Calculated properties

| Crystal | Space group | System | expt. | Theory | Remark | Atomic volume [A^3/atom] |
|---|---|---|---|---|---|---|
| B2 MgLu | Pm-3m | - | volume = 25.89 Å³/atom (diffraction) | r²SCAN | - | 25.6 |
| orthorhombic FePtPdNi | Pmm2, orthorhombic | +2.4% biaxial strain in the (001) plane | - | EAM (force field) | - | 13.1 |
| Al2PAs | R3m | -1.2% biaxial strain in the (11-20) plane | - | PBE+D3(BJ) | - | 21.2 |
| cubic TiHfO<sub>4</sub> | F-43m, cubic | +0.5% biaxial strain in the (001) plane | - | r²SCAN | - | 27.1 |
| pyrochlore In<sub>2</sub>Ge<sub>2</sub>O<sub>7</sub> | - | +1% biaxial strain in the (110) plane | unstrained In2Ge2O7 (C2/m): volume = 12.54 Å³/atom (diffraction) | r²SCAN | - | 10.6 |
| ScNi2 | Fd-3m | -1% biaxial strain in the (001) plane | unstrained ScNi2 (Fd-3m): volume = 13.72 Å³/atom (diffraction) | PBEsol | - | 13.1 |
| 1T-PtSe2 | P-3m1 | -2% uniaxial strain along [1-100] | unstrained PtSe2 (P-3m1): volume = 20.18 Å³/atom (diffraction) | PBE+D3(BJ) | - | 19.7 |
| orthorhombic GeO<sub>2</sub> | Pccn, orthorhombic | +4.5% biaxial strain in the (001) plane | unstrained GeO2 (P42/mnm): volume = 9.23 Å³/atom (diffraction) | PET-OMAD-S+D3(BJ) (machine-learned potential) | - | 16.4 |
| PtCu5 | C2/m | +1% uniaxial strain along [001] | - | r²SCAN | - | 12.3 |
| trigonal SbNbAs2Cl2 | No. 156 | - | - | PBE+D3(BJ) | - | 22.5 |
| CdHgSTe | R3m | - | - | PBEsol | - | 29.7 |
| rhombohedral AuInSbCl | R3m, rhombohedral | at 1.5 GPa | - | AM05 | - | 25.5 |
| orthorhombic FeNiB<sub>2</sub> | Amm2, orthorhombic | -1.2% uniaxial strain along [010] | - | PET-OMat-S (machine-learned potential) | - | 7.9 |
| orthorhombic Pt<sub>3</sub>Ge<sub>3</sub>BC | Amm2, orthorhombic | - | - | MACE-MPA-0 (machine-learned potential) | - | 17.8 |
| rhombohedral In<sub>2</sub>TeS | R-3m, rhombohedral | - | - | PBEsol | - | 25.1 |
| WC-type MoN | - | - | MoN (P63mc): volume = 10.01 Å³/atom (diffraction) | PBE | - | 10.1 |
| WReS2Se2 | P-6m2 | - | - | rev-vdW-DF2 | - | 19.5 |
| rhombohedral PtFe | R-3m, rhombohedral | - | PtFe (P4/mmm): volume = 13.70 Å³/atom (diffraction) | PBEsol | not the ground state | 13.4 |
| CoPt3Ni2Cu6 | Pmm2 | - | - | EAM (force field) | - | 11.7 |
| orthorhombic ZrTaSi<sub>2</sub> | Pmmm, orthorhombic | at 12 GPa | - | PBE | - | 15.7 |
| wurtzite AlSb | P63mc | - | AlSb (F-43m): volume = 28.86 Å³/atom (diffraction) | PBE | - | 30.1 |
| tetragonal In<sub>3</sub>GaS<sub>4</sub> | I422, tetragonal | at 0.5 GPa | - | PBE | - | 24.7 |
| tetragonal PF<sub>4</sub>I | P4/nmm, tetragonal | - | - | PBE | - | 22.4 |
| hexagonal Ba<sub>2</sub>Ag<sub>2</sub>CS | P-6m2, hexagonal | - | - | revPBE+D3(BJ) | - | 23.5 |
| tetragonal SnOS | P4/nmm, tetragonal | - | - | PET-OMAD-S (machine-learned potential) | - | 15.4 |
| alpha-SnS | - | +1.5% biaxial strain in the (100) plane | unstrained SnS (Pnma): volume = 24.54 Å³/atom (diffraction) | rev-vdW-DF2 | - | 25.1 |
| monoclinic RuNiGeSi | P2<sub>1</sub>/m, monoclinic | - | - | PBE | - | 13.8 |
| β-Mo<sub>2</sub>N | - | - | volume = 11.76 Å³/atom (diffraction) | PBEsol | - | 11.8 |
| monoclinic Zr<sub>2</sub>Ta<sub>5</sub>C<sub>7</sub> | C2/m, monoclinic | -0.8% uniaxial strain along [001] | - | PBEsol | - | 11.3 |
| orthorhombic MgZn<sub>7</sub>O<sub>8</sub> | Amm2, orthorhombic | - | - | r²SCAN | - | 11.8 |
| tetragonal RbFeF<sub>4</sub> | P4/mmm, tetragonal | +3% biaxial strain in the (001) plane | unstrained RbFeF4 (Pbcm): volume = 15.30 Å³/atom (diffraction) | PBEsol | - | 16.9 |
| ZrTe2 | P-3m1 | - | - | LDA | - | 28.2 |